crystal & symmetry & theory & remark & result & experiment \\
\hline
CaFe$_4$Sb$_{12}$ skutterudite & - & PBE0 & in its own antiferromagnetic order & magnetic moment 0.0 μB/atom & - \\
CaSnSiO$_5$ & C2/c & r²SCAN+D3 & - & length of lattice vector a 6.660 Å; unit-cell parameter b 8.886 Å; lattice constant c 7.139 Å; lattice angle β 113.35 degrees & a = 6.668 Å (X-ray diffraction, on the paper's own axes) \\
Ti2CS & P63/mmc & hybrid DFT (HSE06) & - & average volume per atom 12 Å3/atom & volume 12.49 Å³/atom (diffraction) \\
Pr$_2$Te$_4$O$_{11}$ & C2/c & PBE0 & 4f levels left out & calculated energy band gap 5.5 eV & - \\